DFT results

crystal; symmetry; case; method; result; measured
MgCdZn2Te4; I-42m; -; DFT-HSE06; "calculated least direct gap 2.16 eV; calculated band gap with spin-orbit coupling 1.86 eV"; -
WMo; Cmmm; -; DFT-r2SCAN; "elongation of the equilibrium shape 1.01; flatness of the equilibrium shape 1; mean surface energy of the equilibrium shape 3.38 J/m²; formation energy of a 5 nm particle 0.413 eV per atom; sphericity of the equilibrium shape 0.96"; -
Hf2WO6; C2/m; -; r2SCAN+U+rVV10; "shear modulus 106 GPa; Young's modulus 272 GPa"; -
Cu3Nb2O8; P-1; -; r2SCAN+U; volume 12 Å³/atom; -
Li2HfZr3N6; C2/m; -; DFT-r2SCAN; energy of formation -1.7 eV/atom; -
TaPd7; I4/mmm; -; DFT-r2SCAN; energy of formation -0.3 eV/atom; -
RbTaWO6; Imma; -; DD-r2SCANH with spin-orbit coupling; calculated band gap 4.8 eV; RbTaWO6 (Fd-3m): band gap = 3.8 eV (powder)
Ag2ZnGeTeS3; Cm; (11-2) surface; r2SCAN+rVV10; surface energy 0.6 J/m2; -
La4Bi2Te; P4/mmm; -; r2SCAN+rVV10; bulk modulus 49 GPa; -
YBiO3; R3c; -; DFT-HSE06; calculated least direct gap 4.46 eV; YBiO3 (defective fluorite-type cubic, Fm-3m): smallest direct gap = 3.6 eV (film, spectroscopic ellipsometry and optical transmission)
dichromium carbide (Cr2C); Pnnm; non-spin-polarized; DFT-r2SCAN; "density 6.68 g/cm³; cohesive energy 4.80 eV/atom; states at Fermi level 0.867 per eV per atom"; -
Sb4As3Te(1 0 -1) slab; Pm; -; r2SCAN+rVV10; surface energy 0.3 J/m2; -
Ag3AsSe3; R3c; -; DFT-HSE06; "calculated least direct gap 1.89 eV; calculated band gap with spin-orbit coupling 1.46 eV"; -
Cr3Ir7(1 0 0) slab; C2/m; -; DFT-r2SCAN; work function 4.5 eV; -
Cr3Si-type triniobium aluminide(2 2 1) slab; -; -; r2SCAN+rVV10; surface energy 2.5 J/m2; -
ZrTi4Be5(2 0 1) slab; P4/mmm; -; r2SCAN+rVV10; surface energy 2.8 J/m2; -